Computed values

In the lab, NiSi (Pnma) shows a volume of 12.15 Å³/atom (diffraction). B20 nickel monosilicide was studied in PET-OMAD-S (machine-learned potential), where its volume per atom equals 11.2 Å^3/atom.